First-principles data

With PBE+D3(BJ), we obtain for Zr3SSe4Te (space group P3m1, no. 156) a calculated band gap of 0.00 eV.
With PBE, we obtain for ZnBi2TiO6 (space group P4mm) a calculated smallest direct gap of 2.311 eV.
With PBEsol, we obtain for Mo4SrBa3O16 (space group P1, no. 1) (+1.5% (010) biaxial strain, out-of-plane dimension fixed) (remark: doubtful) a hole mass (harmonic mean over directions) of 3.257 m_e.
Calculations on Ta4HfC5 (space group Immm, no. 71) ([001] axis strained uniaxially by -1%) with PBE yield a density of states within about 0.2 eV of the Fermi level of 0.266 states/eV per atom, an energy relative to the unstrained cell of 1.951 meV/atom and a uniaxial stress, positive in tension of -5.068 GPa.
Calculations on Ga7P4Sb3 (space group Cm) (Cm order with 57% unlike pairs) with PBE yield a volume of 24.4 Å³/atom.
With PET-OMat-S+D3(BJ) (machine-learned potential), we obtain for HfTiO4 (space group P-421m) (-2.4% biaxial strain in the (110) plane) an energy relative to the unstrained cell of 25.37 meV/atom and a mean in-plane stress, positive in tension of -15.54 GPa.
With PBEsol, we obtain for GeSi5N8 (space group R-3m, no. 166) (pressure: 6 GPa) (remark: doubtful) a hole mass (harmonic mean over directions) of 1.052 m_e.
With PBE, we obtain for WSnS2Te2 (space group P3m1, no. 156) a density of states within about 0.2 eV of the Fermi level of 0.564 states/eV per atom.
With PBEsol, we obtain for Ti3ZrO8 (space group C222, no. 21) (sheared by +3.6% between the [100] and [010] axes) (remark: doubtful: the cells may differ in a second way, such as a distortion that only some of them made, so their differences needn't come from the stated change) a mean electron mass of 0.69 m_e.
With PBEsol, we obtain for Ni3Fe2Mn (space group P2/m, no. 10) a volume of 10.8 Å³/atom.
Calculations on ZrGeSi2O8 (space group Pm, no. 6) with r²SCAN+D3(BJ)-ATM yield a hole mass (harmonic mean over directions) of 1.680 m_e.
Calculations on a two-dimensional crystal of TiBr2 (uniaxial Δa/a_0 = -1.2%, with a the shortest lattice vector) with r2SCAN yield a mean electron mass of 1.14 m_e.
With PBEsol, we obtain for B2 AlNi (space group Pm-3m, no. 221) (under biaxial strain of -1.6% in the (110) plane) a density of states within about 0.2 eV of the Fermi level of 0.402 states/eV per atom, a mean Fermi velocity of 7.460 10⁵ m/s, an energy relative to the unstrained cell of 6.809 meV/atom and a mean in-plane stress, positive in tension of -5.913 GPa.
Calculations on Ge3SiS8 (space group R-3m) with PET-OMAD-S (machine-learned potential) yield an elastic constant C44 of 39.63 GPa, a Poisson's ratio (Hill average) of 0.213, a longitudinal speed of sound in a polycrystal of 5.585 km/s, a transverse speed of sound in a polycrystal of 3.374 km/s and an elastic Debye temperature of 421.4 K.
With PBEsol, we obtain for NiHgO2 (space group R-3m, no. 166) a calculated band gap of 0.00 eV.
With PBE+D3(BJ), we obtain for Al4AsSb3 (space group I-42m, no. 121) (under biaxial strain of -1.2% in the (001) plane) a hole mass (harmonic mean over directions) of 0.192 m_e.
Calculations on Nb2Ta2TiN5 (space group R3m, no. 160) with PET-OMAD-S (machine-learned potential) yield a volume of 10.3 Å³/atom.
With PET-OMat-S (machine-learned potential), we obtain for Ge3Si3N8 (space group C2, no. 5) (under biaxial strain of -1.2% in the (010) plane) an energy relative to the unstrained cell of 3.007 meV/atom and a mean in-plane stress, positive in tension of -3.766 GPa.
Calculations on Al2YLaO6 (space group Imm2, no. 44) ([001] axis strained uniaxially by -4.5%) with PBEsol yield a longest distance from Al to its first shell of neighbours of 1.947 Å and a mean transverse strain of 1.310 %.
With GLLB-SC, we obtain for HfF2I2 (space group Cmmm, no. 65) ([100] axis strained uniaxially by +1.6%) a calculated band gap of 3.13 eV.
As measured, WS2 (single layer, P63/mmc) has a hole mass of 0.39 m_e (monolayer, film, 300 K, parabolic fit of ARPES bands). Calculations on WS2 (space group P6_3/mmc, no. 194) (under biaxial strain of +2.4% in the (0001) plane) with PBE+D3(BJ) yield a hole mass (harmonic mean over directions) of 0.564 m_e, an energy relative to the unstrained cell of 17.74 meV/atom and a mean in-plane stress, positive in tension of 6.665 GPa.
Calculations on HfTiSe4 (space group P21/m) with MACE-MPA-0 (machine-learned potential) yield a lowest optical phonon at the zone centre (negative if imaginary) of 42.66 cm⁻¹.
When GaInP2 (alloy, F-43m) is measured, the electron mass is 0.092 m_e (film, optically detected cyclotron resonance). Calculations on GaInP2 (space group Cm, no. 8) ([100] axis strained uniaxially by -0.75%) with PBE yield a mean electron mass of 0.08 m_e.
Calculations on L12 PdFe3 (space group Pm-3m) with PBEsol yield a density of states within about 0.2 eV of the Fermi level of 1.066 states/eV per atom, a spin polarisation near the Fermi level of -72.70 % and a largest spin moment on one atom of 2.728 μB.
Calculations on cubic perovskite NbSrO3 (space group Pm-3m, no. 221) with PET-OMat-S (machine-learned potential) yield a bulk modulus of 168 GPa.
Calculations on ReMoS2Se2 (space group P-6m2, no. 187) with LDA yield a net moment of 0.00 μB/atom.
Calculations on Fe (space group Fm-3m, no. 225) with PW91 yield a density of states at the Fermi level of 1.601 states/eV per atom, a mean Fermi velocity of 3.877 10⁵ m/s and a spin polarisation near the Fermi level of -11.61 %.
Calculations on SnSi3C4 (space group P-43m, no. 215) with PBEsol yield a bulk modulus of 196 GPa.
With Stillinger-Weber (force field), we obtain for ZnCd5S3Se3 (space group P3m1, no. 156) (under biaxial strain of -0.5% in the (0001) plane) an energy relative to the unstrained cell of 0.522 meV/atom and a mean in-plane stress, positive in tension of -0.666 GPa.
Calculations on GaLa3Br3 (space group Pm-3m, no. 221) with AM05 yield a density of states within about 0.2 eV of the Fermi level of 0.278 states/eV per atom.
Calculations on ZnHgS2 (space group P3m1, no. 156) (under biaxial strain of +0.8% in the (0001) plane) with Stillinger-Weber (force field) yield an energy relative to the unstrained cell of 1.196 meV/atom and a mean in-plane stress, positive in tension of 1.065 GPa.
Measurements on unstrained InAgS2 (chalcopyrite, I-42d) find a band gap of 1.9 eV (298 K, low-temperature form). Calculations on chalcopyrite InAgS2 (-3% (110) biaxial strain, out-of-plane dimension fixed) with r²SCAN+rVV10 yield a calculated smallest direct gap of 0.840 eV.